{"formula": "Fe₁₁Ni", "sg": "#187", "xc": "r2SCAN", "largest on-site spin moment [Bohr magnetons]": 2.795}
{"formula": "Zr2Ni12P7", "sg": "P-6", "xc": "PBE", "largest on-site spin moment [Bohr magnetons]": 0.000}
{"formula": "Sr₂HfMnO₆", "sg": "#123", "case": "+4.5% uniaxial strain along [100]", "xc": "PBE", "remark": "not the ground state", "largest on-site spin moment [Bohr magnetons]": 2.791}
{"formula": "FeTe", "case": "sheet", "xc": "r2SCAN", "largest on-site spin moment [Bohr magnetons]": 2.726}
{"formula": "GdTlO₂", "sg": "#62", "xc": "PBE+U", "largest on-site spin moment [Bohr magnetons]": 6.840}
{"formula": "Ni6CuO8", "sg": "Fm-3m", "xc": "PBE+U", "largest on-site spin moment [Bohr magnetons]": 1.750}
{"formula": "VNb₂TaO₈", "sg": "#65", "xc": "HSE06", "largest on-site spin moment [Bohr magnetons]": 2.310}
{"formula": "Zr₉V₄Co", "sg": "#194", "xc": "PBE", "largest on-site spin moment [Bohr magnetons]": 0.000}
{"formula": "shandite-type Co₃Sn₂S₂", "case": "-1% biaxial strain in the (0001) plane", "xc": "PBEsol", "largest on-site spin moment [Bohr magnetons]": 0.343, "observed": "unstrained Co3Sn2S2 (rhombohedral shandite, R-3m): ordered moment = 0.3 μB (for Co, earlier transport measurements as cited)"}
{"formula": "Mn2CoSn3O9", "sg": "C2/c", "xc": "r2SCAN", "largest on-site spin moment [Bohr magnetons]": 4.510}
{"formula": "rhombohedral lanthanum iron oxide", "xc": "PBEsol", "remark": "doubtful", "largest on-site spin moment [Bohr magnetons]": 3.652, "observed": "LaFeO3 (orthorhombic perovskite, Pnma): ordered moment = 4.6 μB (for Fe)"}
{"formula": "MgCr₃O₆", "sg": "#65", "xc": "r2SCAN", "largest on-site spin moment [Bohr magnetons]": 2.820}
{"formula": "Ti₃VO₈", "sg": "#115", "case": "+1.5% uniaxial strain along [001]", "xc": "PBE", "largest on-site spin moment [Bohr magnetons]": 0.967, "strain energy per atom [meV/atom]": 0.745, "σ_uniaxial (tensile > 0) [GPa]": 1.465}
{"formula": "CsPdFeF₅", "sg": "#74", "xc": "PBE+U", "largest on-site spin moment [Bohr magnetons]": 3.790}
{"formula": "CoZrO₃", "sg": "#161", "case": "on the lattice of MnZrO3", "xc": "PBE", "largest on-site spin moment [Bohr magnetons]": 2.445}
{"formula": "Li2NbOsO6", "sg": "R3", "case": "-0.8% biaxial strain in the (0001) plane", "xc": "r2SCAN", "largest on-site spin moment [Bohr magnetons]": 2.080}